Computed values

| Crystal | Space group | Case | Theory | Remark | Result | lab value |
|---|---|---|---|---|---|---|
| bismuth oxytelluride (Bi2O2Te) | #139 | -1.6% (110) biaxial strain | MN12-L | doubtful: the gap is so narrow that the bands may be crossed or inverted | calculated band gap 0.02 eV | - |
| NbPt3 | #123 | - | optB88-vdW | - | density of states within about 0.2 eV of the Fermi level 0.842 states/eV per atom; mean Fermi velocity 5.220 10⁵ m/s | - |
| PdCu2Al | #123 | - | r²SCAN | without LO-TO splitting | highest zone-center phonon 281 cm⁻¹ | - |
| CaYS2 | #123 | - | PET-MAD-S 1.6 (machine-learned potential) | - | formation energy -2.34 eV per atom | - |
| SrCa2Zn3 | #123 | - | r²SCAN | - | density of states within about 0.2 eV of the Fermi level 0.675 states/eV per atom; Drude plasma energy (mean over directions) 5.444 eV; Drude plasma energy (in the basal plane) 5.682 eV; Drude plasma energy (along c) 4.935 eV; resistivity times mean free path, ρλ (mean over directions) 12.00 10⁻¹⁶ Ω m²; resistivity times mean free path, ρλ (in the basal plane) 11.09 10⁻¹⁶ Ω m² | - |
| ordered In0.5Al0.5Sb0.25As0.75 | #115 | under uniaxial strain of +0.75% in the [001] direction | vdW-DF3-opt2 | - | volume 27.4 Å³ per atom | - |
| ordered CsK1.5Na0.5H2Cl | #5 | - | r²SCAN+D4 | doubtful | hole mass (harmonic mean over directions) 2.311 m_e | - |
| ordered KSe0.5S0.5 | #186 | - | optPBE-vdW | - | hole mass (harmonic mean over directions) 1.017 m_e; shear modulus (Hill average) 10.14 GPa; Young's modulus (Hill average) 25.43 GPa; highest zone-centre vibration of the computed cell 329.6 cm⁻¹; energy of mixing from KS and KSe in the P63/mmc structure 8.845 meV/atom; Poisson's ratio (Hill average) 0.254 | - |
| sodium hexachlorozirconate (Na2ZrCl6) | #148 | - | DFT-LDA | - | bulk modulus 21 GPa | - |
| MoRuIrO6 | #156 | - | HSE | - | volume 9.5 Å³ per atom | - |
| sodium hydrogen selenide (NaHSe) | #9 | - | r²SCAN | - | lattice constant a 6.169 Å; lattice constant b 6.458 Å; lattice constant c 7.544 Å; density 2.279 g/cm³; mean distance to the nearest neighbour 1.953 Å; mean distance from Na to its 12 nearest neighbours 3.364 Å | - |
| zinc metastannate (ZnSnO3) | #155 | - | r²SCAN+rVV10 | - | calculated smallest direct gap 1.969 eV | ZnSnO3 (R-3): optical gap = 3.7 eV (at an unstated temperature, by optical absorption) |